Simulation summary

Q: What does PBEsol give for LaSnTaO6 in P321?
A: The calculated minimum direct band gap is 2.90 eV.

Q: What does HSE06 give for CaZn2P2 in P-3m1?
A: The calculated minimum direct band gap is 1.94 eV.

Task: estimate the HSE06 result for claudetite (As2O3).
Answer: calculated minimum direct band gap 5.27 eV
Experiment gives it a band gap of 4.0 eV (monoclinic).

Q: What does PBE0 give for low quartz (SiO2)?
A: The calculated minimum direct band gap is 8.78 eV and the crystal density is 2.54 g cm⁻³.
Experimentally, SiO2 (P3221) has a density of 2.65 g/cm³ (β-quartz (low-temperature, trigonal), 298 K). Experimentally, SiO2 (P42/mnm) has an optical gap of 8.75 eV (single crystal, 290 K, optical absorption threshold).

Task: estimate the HSE06 result for GaSe in C2/m.
Answer: calculated minimum direct band gap 2.35 eV
As measured, GaSe (ε, P-6m2) has a smallest direct gap of 2.03 eV (single crystal, optical absorption).

Q: What does r2SCAN give for I2O5 in C2?
A: The calculated minimum direct band gap is 3.33 eV.

Q: What does HSE06 give for Ge2Sb2TeSe2S2 in P-3m1?
A: The calculated minimum direct band gap is 1.03 eV and the calculated electronic band gap Eg with SOC included is 0.89 eV.

Q: What does HSE06 give for LiGe2SbO6 in C2/c?
A: The calculated minimum direct band gap is 4.13 eV.